{"compound": "rock-salt barium sulphide", "system": "gap: HSE06, wavelength: 589, thickness: 500", "method": "an independent-particle absorption spectrum (r²SCAN, shifted to HSE06's gap)", "ν_d": 14.4}
{"compound": "Si on strained GaAs (ε = −1%, cation first)", "method": "VASP (PBE)", "remark": "positive if it keeps its carrier in the second material", "valence band offset [eV]": -0.304, "conduction band offset (CBO) [eV]": -0.0499}
{"compound": "Al₃GaAs₄ region 0.8 µm thick with a doping level of 1 × 10¹⁵ cm⁻³", "method": "GGA-PBEsol", "formation energy relative to the binaries [meV per atom]": 3.2}
{"compound": "tetragonal thorium nitride chloride", "space_group": "P4/nmm", "method": "HSE", "calculated lowest direct bandgap [eV]": 3.92}
{"compound": "C in Al27Ga3In6N36", "method": "HSE06 momentum matrix elements and transition energies", "electron radiative capture coefficient [10⁻¹³ cm³/s]": 0.373}
{"compound": "cation-first GaInSb₂-on-In₂PAs heterojunction at a strain of +0.9%", "method": "VASP (LAK)", "remark": "positive if it keeps its carrier in the second material", "valence band offset [eV]": -1.05, "conduction band offset (CBO) [eV]": 0.217}
{"compound": "tetragonal MgHgGeS₄", "space_group": "I4̄", "method": "r²SCAN+rVV10", "calculated bandgap [eV]": 2.02}
{"compound": "KPd3Si", "space_group": "Pm-3m", "method": "r²SCAN+rVV10", "V/N [Å³/atom]": 19.7}
{"compound": "tetragonal CuBe₂GaTe₄", "space_group": "I4̄2m", "method": "HSE06+D3", "calculated bandgap [eV]": 1.53}
{"compound": "tetragonal LiTlO₂", "space_group": "I4₁/amd", "method": "r²SCAN", "remark": "no self-trapped carrier was found", "self-trapping energy for holes [eV]": 0.00}
{"compound": "cubic BaNiAs", "space_group": "P2₁3", "method": "GGA-PBEsol", "E_form [eV/atom]": -0.77}
{"compound": "GaN: GaN with 1 In, 2 N and 1 Si added, and 2 Ga removed, in charge state +1, structure f5cd1e", "method": "Our DFT code (PBEsol)", "E − E_initial [eV]": -0.49}
{"compound": "Al3Sc (L12) at Sc richness 0.3", "method": "PBE surface energies in the Wulff construction", "area fraction of {100} facets [%]": 29.2, "dominant facet fraction [%]": 45.0}
{"compound": "trigonal BaCa₄Sb₃ (0001)", "space_group": "P3̄1m", "system": "another cut", "method": "GGA-PBE", "remark": "may be polar", "specific surface energy [J m-2]": 0.46}
{"compound": "NaLaSiSe4", "space_group": "Ama2", "method": "r²SCAN+rVV10", "calculated bandgap [eV]": 2.25}
{"compound": "tetragonal HfZrBi", "space_group": "P4/nmm", "method": "r²SCAN+rVV10", "E_form [eV/atom]": -0.22}
{"compound": "SrTa2O6", "space_group": "P-31m", "method": "r²SCAN", "electron self-trapping energy [eV]": 0.94, "electron polaron level depth (E_CBM − ε_pol) [eV]": 2.43, "energy level below the CBM of an electron self-trapped on Ta [eV]": 2.43}
{"compound": "orthorhombic CuHg₄Te₅ (010)", "space_group": "Imm2", "method": "GGA-PBE", "specific surface energy [J m-2]": 0.14}
{"compound": "rhombohedral Cs₃As₂Cl₉", "space_group": "R3m", "system": "S_{Cl}", "method": "the study of a defect (r²SCAN+rVV10, against HSE06's band edges)", "formation energy of the defect with the Fermi level at mid-gap, under growth conditions that favour it [eV]": 0.16}
{"compound": "hexagonal NaBaAl₄O₆N", "space_group": "P6₃mc", "method": "r²SCAN", "mass density [g/cm^3]": 3.88, "cohesive energy [eV/atom]": 5.92}
{"compound": "orthorhombic LaYNi₃", "space_group": "Aem2", "method": "r²SCAN", "mass density [g/cm^3]": 7.39, "E_hull (compound itself excluded from the hull) [meV per atom]": 27, "cohesive energy [eV/atom]": 4.70, "DOS at the Fermi level [per eV per atom]": 0.77}
{"compound": "Cu5Ga", "space_group": "P-62m", "system": "(0001) surface", "method": "learned potential, on a structure that it relaxed and DFT didn't", "MLIP adsorption energy of H (MLIP-relaxed structure, no DFT relaxation) [eV]": -0.32, "CH₃ adsorption energy from a machine learning potential (structure relaxed with that potential, not DFT) [eV]": 0.78, "adsorption energy difference (H minus CH₃) from a machine-learning interatomic potential at its own optimized geometry without DFT reoptimization [eV]": -1.10}
{"compound": "C15 ZrFe2", "space_group": "Fd-3m", "observed": "saturation moment per atom = 1.07 μB (C15)", "method": "r²SCAN", "net magnetic moment μ [Bohr magnetons per atom]": 1.19}
{"compound": "Li2Ca3Mg2F12", "space_group": "I41/acd", "method": "r²SCAN", "E_form [eV/atom]": -3.85}
{"compound": "HfO2: polar orthorhombic HfO2 with 1 F, 1 Si and 1 H added, and 1 Hf removed, in charge state +2, structure 1f2b7e", "method": "r²SCAN", "E − E_initial [eV]": -0.96}
{"compound": "orthorhombic Ba₂ScO₂(BO₃)", "space_group": "Ima2", "method": "r²SCAN", "mass density [g/cm^3]": 5.41, "E_hull (compound itself excluded from the hull) [meV per atom]": 39, "cohesive energy [eV/atom]": 6.38}
{"compound": "ZnO grown at 800 °C (anion share 1) with Ag at a doping level of 10^15 cm⁻³", "method": "HSE with 33% exact exchange", "acceptor ionisation energy [eV]": 1.46}
{"compound": "trigonal PbAs₂O₆", "space_group": "P3̄1m", "method": "r²SCAN+rVV10", "electron density-of-states effective mass [mₑ]": 0.38, "lightest principal electron mass [mₑ]": 0.37, "largest principal value of the conduction-band effective mass tensor [mₑ]": 0.42, "energy of the next band above the CBM at the same k-point, relative to the CBM [eV]": 2.24, "DOS effective mass m_d* for holes [mₑ]": 1.09, "hole effective mass in the lightest direction [mₑ]": 0.39}
{"compound": "monoclinic CrFeP₂", "space_group": "P2₁/m", "method": "r²SCAN", "calculated bandgap [eV]": 0.00}
{"compound": "hexagonal platinum monoboride", "space_group": "P6₃/mmc", "observed": "density = 17.25 g/cm³ (hexagonal, theoretical density)", "method": "GGA-PBE", "mass density [g/cm^3]": 15.33, "E_hull (compound itself excluded from the hull) [meV per atom]": 258, "cohesive energy [eV/atom]": 5.83, "DOS at the Fermi level [per eV per atom]": 0.47}
{"compound": "Li2CuSn", "space_group": "F-43m", "observed": "volume = 15.49 Å³/atom (diffraction)", "method": "r²SCAN", "V/N [Å³/atom]": 15.3}
{"compound": "cubic MgHg (111)", "space_group": "Pm3̄m", "method": "r²SCAN", "electron work function [eV]": 3.89}